Computed values

C16H8Br8GaS4Se8 (C2/c), +1% uniaxial strain along [001] by r2SCAN+D3(BJ) => volume 19 Å³/atom; vs expt.: unstrained C16H8Br8GaS4Se8 (C2/c): volume 19.03 Å³/atom (293 K, diffraction)
SeO3 (P-421c) by TASK => mean electron effective mass 0.91 m_e
TiTaAl6 (C2/m) by PET-OMat-S (machine-learned potential) => formation energy -0.4 eV/atom
Nb2Co3Cu (R-3m) by HSE12 => elastic constant C33 425.4 GPa, elastic constant C44 104.6 GPa, Poisson's ratio (Hill average) 0.268, longitudinal speed of sound in a polycrystal 6.308 km/s, transverse speed of sound in a polycrystal 3.550 km/s, elastic Debye temperature 504.7 K
Ru6CoAu (Pm-3) by GGA-PBEsol => volume 14 Å³/atom
CaRhO6Br (P312), +2.4% (0001) biaxial strain by LAK => calculated smallest direct gap 1.599 eV
Ca2RhZnO6 (C2/m), at p = 5 GPa by GGA-PBEsol => reflectance at 589 nm 16.83 %, refractive index at 589 nm 1.644, extinction coefficient at 589 nm 0.957, refractive index at 193 nm 1.667, extinction coefficient at 193 nm 0.718
CdSn3O4 (I4mm), at 8 GPa by DFT-LDA => volume 14 Å³/atom
ZnAl2O4 spinel (Fd-3m), +0.5% uniaxial strain along [110] by GGA-PBEsol => volume 10 Å³/atom; vs expt.: unstrained ZnAl2O4 (Fd-3m): volume 9.44 Å³/atom (diffraction)
Co4PtNi (Pmm2) by SevenNet-0 (machine-learned potential) => formation energy 0.0 eV/atom
MgCd5Te6 (P3m1), lattice parameters set to MgZn5Te6 values by GGA-PBEsol => calculated band gap 1.4 eV
C24H14N2O2Se2 (P2_1/c) by mBEEF (remark: doubtful) => hole mass (harmonic mean over directions) 4.833 m_e
Ca5Mg4Al (P4/mmm) by GGA-PBEsol => volume 29 Å³/atom
K2SI3Br3 (Fmm2), +2.4% (001) biaxial strain by GGA-PBEsol (remark: doubtful) => hole mass (harmonic mean over directions) 0.741 m_e
LaPdSn4 (Cmcm) by PET-OMAD-S (machine-learned potential) => shear modulus (Hill average) 25.38 GPa, Young's modulus (Hill average) 67.68 GPa, Poisson's ratio (Hill average) 0.333, longitudinal speed of sound in a polycrystal 3.548 km/s, transverse speed of sound in a polycrystal 1.774 km/s, elastic Debye temperature 203.4 K
BaNiCu2 (R3m) by GGA-PBEsol => density of states within about 0.2 eV of the Fermi level 0.562 states/eV per atom, mean Fermi velocity 4.846 10⁵ m/s
HgSbTe2 (Amm2) by DFT-LDA => volume 28 Å³/atom
MgCd8 (I4/mmm) by PET-OMAD-S (machine-learned potential) => formation energy 0.0 eV/atom
AgScS2O8 (C2/m) by r²SCAN => onset of strong absorption (10 per μm) 5.447 eV, reflectance at 589 nm 7.234 %, refractive index at 589 nm 1.736, extinction coefficient at 589 nm 0.000, refractive index at 193 nm 1.608, extinction coefficient at 193 nm 0.235
Ag2GaBSe4 (Aem2) by SevenNet-0 (machine-learned potential) => formation energy -0.2 eV/atom
CaIrO3-type magnesium metasilicate, at p = 1.5 GPa by HSE => calculated band gap 7.2 eV; vs expt.: MgSiO3 (enstatite, Pbca) at ambient pressure: band gap 8.8 eV (300 K, normal-incidence specular reflectance)
CoPt6Pd5 (Cmmm) by GGA-PBEsol => net magnetic moment 0.4 μB/atom
Ba2SrSn3O9 (Cmmm) by SevenNet-l3i5 (machine-learned potential) => shear modulus (Hill average) 87.49 GPa, Young's modulus (Hill average) 217.2 GPa, Poisson's ratio (Hill average) 0.241, longitudinal speed of sound in a polycrystal 6.226 km/s, transverse speed of sound in a polycrystal 3.635 km/s, elastic Debye temperature 493.1 K
Tl3AsTe3 (R3m) by GGA-PBEsol => volume 32 Å³/atom